- BiScO3 (P3m1): PBEsol volume 13 Å³ per atom; vs expt.: BiScO3 (C2): volume = 13.73 Å³/atom (diffraction)
- Ta₂VTiSi₄ (Pmm2): PET-OMAD-S (machine-learned potential) volume 15 Å³ per atom
- Cs2TlBiBr6 (Fm-3m): PET-OMAD-S (machine-learned potential) volume 41 Å³ per atom
- ordered Sn₀.₅Ge₀.₅O₂ (I4₁md), +3% (001) biaxial strain: PBE volume 12 Å³ per atom
- Ru₅Pt₃Ag₂ (Cmmm): PBE volume 15 Å³ per atom
- Pr₂O₃ (praseodymium sesquioxide) (P3̄m1), -1% uniaxial strain parallel to [0001]: PBEsol volume 14 Å³ per atom; vs expt.: unstrained Pr2O3 (P321): volume = 15.40 Å³/atom (diffraction)
- Ag2Pb (Fm-3m): PET-MAD-S 1.6 (machine-learned potential) volume 25 Å³ per atom
- GdTlIn₈Se₆ (I4/m): PBE+U volume 30 Å³ per atom
- Zn5SeTe4 (I-4): PBEsol volume 27 Å³ per atom
- TiWAl₂ (Pmmm): MACE-MPA-0 (machine-learned potential) volume 15 Å³ per atom
- GdYbAl₂O₆ (P3̄m1), under an applied pressure of 5 GPa: PBEsol volume 11 Å³ per atom
- 1T-hafnium ditelluride (P3̄m1): optB88-vdW volume 31 Å³ per atom